Simulation summary

MnB$_{4}$ in Pnnm, no. 58 (+3% (100) biaxial strain, out-of-plane dimension fixed) was studied in MS0, where its net magnetic moment μ equals 0.13 μB/atom.
In experiments on NiFe (alloy, Fm-3m), the saturation moment per atom is 1.64 μB (magnetic induction). NiFe in P4$_{2}$/mmc, no. 131 (P42/mmc symmetry prior to optimization) was studied in LDA, where its net magnetic moment μ equals 1.57 μB/atom.
Within HSE06, ScNiCr$_{2}$O$_{6}$ in R3, no. 146 (remark: not the ground state) is found to have a net magnetic moment μ of 0.70 μB/atom.
NpS in Pm$\bar{3}$m, no. 221 was studied in LDA, where its net magnetic moment μ equals 2.16 μB/atom.